First-principles data

crystal, space group, case, experimental value, functional, remark, result
rhombohedral boron subphosphide, "R-3m, rhombohedral", -, "a = 5.984, c = 11.85 Å (rhombohedral), density 2.597 g/cm³ (boron carbide type, 300 K, X-ray)", DFT-r2SCAN, -, cell parameter a 5.978 angstrom; lattice parameter c 11.83 angstrom; calculated density 2.608 g/cc; ⟨dNN⟩ 1.765 angstrom; average distance from P to its 3 nearest neighbors 1.911 angstrom
rhombohedral nickel stannate, "R-3, rhombohedral", -1.5% uniaxial strain along [11-20], -, DFT-HSE06, -, cell parameter a 5.249 angstrom; lattice parameter c 14.04 angstrom; calculated density 6.777 g/cc; ⟨dNN⟩ 2.023 angstrom; shortest bond length from Ni to its first coordination sphere 2.045 angstrom; distance from Ni to its farthest first-shell neighbor 2.155 angstrom
tetragonal CuPt2W, "P4/mmm, tetragonal", -, -, DFT-PBEsol, -, cell parameter a 2.765 angstrom; lattice parameter c 7.416 angstrom; calculated density 18.67 g/cc; ⟨dNN⟩ 2.678 angstrom
rhombohedral ordered Cd0.25Hg0.75Te, "R3m, rhombohedral", -, -, DFT-r2SCAN, -, cell parameter a 4.648 angstrom; lattice parameter c 45.47 angstrom; calculated density 7.171 g/cc; ⟨dNN⟩ 2.843 angstrom
cubic TaTlBa2O6, "Fm-3m, cubic", -, a = 8.42 Å (ordered perovskite), DFT-HSE06, -, cell parameter a 8.408 angstrom; calculated density 8.449 g/cc; ⟨dNN⟩ 2.203 angstrom; shortest bond length from O to its first coordination sphere 1.979 angstrom; distance from O to its farthest first-shell neighbor 2.224 angstrom
4H-zinc sulphide, -, +1.2% biaxial strain in the (0001) plane, "unstrained ZnS (4H, P63mc): a = 3.814, c = 12.46 Å; unstrained ZnS (phase not stated): density 4.088 g/cm³ (single crystal, 300 K)", DFT-PBEsol, -, cell parameter a 3.832 angstrom; lattice parameter c 12.30 angstrom; calculated density 4.137 g/cc; ⟨dNN⟩ 2.327 angstrom; shortest bond length from S to its first coordination sphere 2.324 angstrom; distance from S to its farthest first-shell neighbor 2.336 angstrom
antiperovskite InTi3N, -, -, "a = 4.19 Å (powder), density 6.15 g/cm³ (cubic, X-ray density)", DFT-r2SCAN, -, cell parameter a 4.188 angstrom; calculated density 6.158 g/cc; ⟨dNN⟩ 2.268 angstrom; average distance from Ti to its 2 nearest neighbors 2.094 angstrom
orthorhombic ScSeCl, "Pmmn, orthorhombic", -, -, r2SCAN+D3(BJ), -, cell parameter a 3.741 angstrom; b lattice parameter 5.343 angstrom; lattice parameter c 7.391 angstrom; calculated density 3.583 g/cc; ⟨dNN⟩ 2.562 angstrom
monoclinic SnSTe, "C2/m, monoclinic", -0.8% biaxial strain in the (100) plane, -, r2SCAN+rVV10, -, cell parameter a 13.44 angstrom; b lattice parameter 3.837 angstrom; lattice parameter c 6.662 angstrom; calculated density 5.404 g/cc; ⟨dNN⟩ 2.703 angstrom; shortest bond length from Sn to its first coordination sphere 2.608 angstrom
tetragonal MgCaS2, "P4/mmm, tetragonal", -, -, DFT-HSE06, -, cell parameter a 3.873 angstrom; lattice parameter c 5.476 angstrom; calculated density 2.597 g/cc; ⟨dNN⟩ 2.738 angstrom
orthorhombic lanthanum tantalate, -, -2.4% biaxial strain in the (010) plane, "LaTaO4 (Cmc21): a = 3.946, b = 14.706, c = 5.664 Å (diffraction, on the paper's own axes)", DFT-r2SCAN, -, cell parameter a 3.857 angstrom; b lattice parameter 15.10 angstrom; lattice parameter c 5.513 angstrom; calculated density 7.942 g/cc; ⟨dNN⟩ 2.016 angstrom; shortest bond length from O to its first coordination sphere 1.897 angstrom
triclinic IrSc4, "P-1, triclinic", -, -, DFT-r2SCAN, -, cell parameter a 3.330 angstrom; b lattice parameter 5.940 angstrom; lattice parameter c 5.941 angstrom; calculated density 5.705 g/cc; ⟨dNN⟩ 2.766 angstrom; average distance from Ir to its 8 nearest neighbors 2.766 angstrom
rhombohedral ordered AlP0.6As0.4, "R3m, rhombohedral", -1.2% biaxial strain in the (0001) plane, -, DFT-r2SCAN, -, cell parameter a 3.879 angstrom; lattice parameter c 48.38 angstrom; calculated density 2.983 g/cc; ⟨dNN⟩ 2.378 angstrom; shortest bond length from As to its first coordination sphere 2.409 angstrom; distance from As to its farthest first-shell neighbor 2.450 angstrom
BrCl, Cmcm, -1% biaxial strain in the (100) plane, -, HSE06+D3, -, cell parameter a 7.010 angstrom; b lattice parameter 4.874 angstrom; lattice parameter c 7.567 angstrom; calculated density 2.963 g/cc; ⟨dNN⟩ 2.369 angstrom; shortest bond length from Cl to its first coordination sphere 2.369 angstrom
anatase hafnia, -, -, "HfO2 (tetragonal, P42/nmc): density 10010 kg/m³", DFT-r2SCAN, -, cell parameter a 3.979 angstrom; lattice parameter c 10.47 angstrom; calculated density 8.430 g/cc; ⟨dNN⟩ 2.051 angstrom; shortest bond length from Hf to its first coordination sphere 2.051 angstrom; distance from Hf to its farthest first-shell neighbor 2.120 angstrom
tetragonal iron distannide, "I4/mcm, tetragonal", -, "a = 6.513, c = 5.295 Å (Fe2B type)", DFT-r2SCAN, not the ground state, cell parameter a 6.605 angstrom; lattice parameter c 5.315 angstrom; calculated density 8.400 g/cc; ⟨dNN⟩ 2.760 angstrom; average distance from Fe to its 10 nearest neighbors 2.781 angstrom
orthorhombic VCu3S2Te2, "Cmm2, orthorhombic", -, -, DFT-r2SCAN, -, cell parameter a 7.797 angstrom; b lattice parameter 8.203 angstrom; lattice parameter c 5.620 angstrom; calculated density 5.182 g/cc; ⟨dNN⟩ 2.323 angstrom
tetragonal Ir2LaB2N, "I4/mmm, tetragonal", -, -, DFT-r2SCAN, -, cell parameter a 3.893 angstrom; lattice parameter c 10.13 angstrom; calculated density 12.09 g/cc; ⟨dNN⟩ 1.936 angstrom; shortest bond length from N to its first coordination sphere 1.478 angstrom; distance from N to its farthest first-shell neighbor 1.478 angstrom
hexagonal SnCuHf, "P63mc, hexagonal", -1% uniaxial strain along [1-100], "unstrained SnCuHf (P63mc): a = 4.437, c = 6.387 Å (polycrystal, powder X-ray diffraction)", DFT-r2SCAN, -, cell parameter a 4.416 angstrom; lattice parameter c 6.452 angstrom; calculated density 10.92 g/cc; ⟨dNN⟩ 2.660 angstrom; shortest bond length from Sn to its first coordination sphere 2.590 angstrom; distance from Sn to its farthest first-shell neighbor 3.052 angstrom
HfZrPtS6, P3m1, +1.5% biaxial strain in the (0001) plane, -, r2SCAN+D3(BJ), -, cell parameter a 3.663 angstrom; lattice parameter c 16.74 angstrom; calculated density 5.611 g/cc; ⟨dNN⟩ 2.508 angstrom; shortest bond length from Hf to its first coordination sphere 2.547 angstrom; distance from Hf to its farthest first-shell neighbor 2.548 angstrom
MnRh2Al3, P4/mmm, +2% biaxial strain in the (110) plane, -, DFT-r2SCAN, -, cell parameter a 2.935 angstrom; lattice parameter c 9.560 angstrom; calculated density 6.891 g/cc; ⟨dNN⟩ 2.575 angstrom; shortest bond length from Mn to its first coordination sphere 2.649 angstrom; distance from Mn to its farthest first-shell neighbor 2.701 angstrom
rhombohedral ZnNa4As2, "R-3m, rhombohedral", -1.6% biaxial strain in the (0001) plane, -, DFT-HSE06, -, cell parameter a 5.026 angstrom; lattice parameter c 25.43 angstrom; calculated density 2.751 g/cc; ⟨dNN⟩ 2.689 angstrom; shortest bond length from As to its first coordination sphere 2.301 angstrom; distance from As to its farthest first-shell neighbor 2.301 angstrom
rhombohedral In4Au2Ni, "R-3m, rhombohedral", -, -, DFT-r2SCAN, -, cell parameter a 4.280 angstrom; lattice parameter c 28.34 angstrom; calculated density 10.10 g/cc; ⟨dNN⟩ 2.664 angstrom
tetragonal CuPt2Mo4Nb, "P-4m2, tetragonal", -, -, DFT-r2SCAN, -, cell parameter a 4.943 angstrom; lattice parameter c 5.031 angstrom; calculated density 12.57 g/cc; ⟨dNN⟩ 2.524 angstrom